{"formula": "ordered PbSe₁.₅S₀.₅", "sg": "Fmm2", "xc": "DFT-PBEsol", "lowest optical phonon at the zone centre (negative if imaginary) [cm⁻¹]": -51.08}
{"formula": "AgCs₂SbCl₆ double perovskite", "xc": "B3PW91", "theoretical band gap [eV]": 2.59}
{"formula": "ErBa₂PO₆", "sg": "Fm3̄m", "xc": "DFT-PBEsol", "lattice constant a [Å]": 7.965, "density [g/cm³]": 7.477, "mean distance to the nearest neighbour [Å]": 2.014, "shortest distance from Ba to its first shell of neighbours [Å]": 2.826, "longest distance from Ba to its first shell of neighbours [Å]": 2.826}
{"formula": "ordered Ba₀.₂₅Ca₀.₇₅HN", "sg": "I4mm", "xc": "TASK", "electron effective mass [m_e]": 0.40}
{"formula": "LuCoH6", "sg": "R-3m", "case": "+2.25% biaxial strain in the (0001) plane, other dimensions held", "xc": "PET-OMAD-S+D3(BJ) (machine-learned potential)", "energy relative to the unstrained cell [meV/atom]": 6.368, "mean in-plane stress, positive in tension [GPa]": 5.655}
{"formula": "hcp Rh", "sg": "P6₃/mmc", "xc": "DFT-PBEsol", "volume [Å³/atom]": 13.6, "observed": "Rh (Fm-3m): volume 13.75 Å³/atom (diffraction)"}
{"formula": "Ta2CrMn2Co", "sg": "C2/m", "xc": "DFT-r2SCAN", "elastic Debye temperature [K]": 414.5}
{"formula": "ordered Ta₀.₅Nb₀.₅As₀.₅P₀.₅", "sg": "Pc", "xc": "SOGGA", "remark": "without LO-TO splitting", "highest zone-center phonon [cm-1]": 388}
{"formula": "AlGaInP₃", "sg": "Imm2", "xc": "GFN1-xTB (tight binding)", "shear modulus (Hill average) [GPa]": 33.38, "Young's modulus (Hill average) [GPa]": 86.72, "Poisson's ratio (Hill average)": 0.299, "Vickers hardness (empirical estimate) [GPa]": 5.041, "longitudinal speed of sound in a polycrystal [km/s]": 5.654, "transverse speed of sound in a polycrystal [km/s]": 3.028}
{"formula": "In2AlSbAs2", "sg": "Cm", "xc": "M06-SX", "volume [Å³/atom]": 28.1}
{"formula": "BaHfSiO5", "sg": "C2/c", "xc": "DFT-PBEsol", "remark": "doubtful: two programs disagree under PBEsol", "hole mass (harmonic mean over directions) [m_e]": 1.449}
{"formula": "Sn₃CuBa", "sg": "I4mm", "case": "-1% biaxial strain in the (100) plane", "xc": "BEEF-vdW", "density of states within about 0.2 eV of the Fermi level [states/eV per atom]": 0.307, "energy relative to the unstrained cell [meV/atom]": 1.047, "mean in-plane stress, positive in tension [GPa]": -0.500}
{"formula": "AgLuYO₂", "sg": "I4mm", "xc": "DFT-HSE06", "theoretical band gap [eV]": 0.00}
{"formula": "HfAgBaNaSe₄", "sg": "I4̄", "xc": "HISS", "theoretical band gap [eV]": 2.80}
{"formula": "Mg₅AgLa", "sg": "P4/mmm", "xc": "PBEsol+D3(BJ)", "density of states within about 0.4 eV of the Fermi level [states/eV per atom]": 0.726}
{"formula": "Sn₃Pb₃Se₂Te₄", "sg": "C2/m", "case": "+3% biaxial strain in the (010) plane", "xc": "DFT-PBEsol", "energy relative to the unstrained cell [meV/atom]": 14.51, "mean in-plane stress, positive in tension [GPa]": 2.375}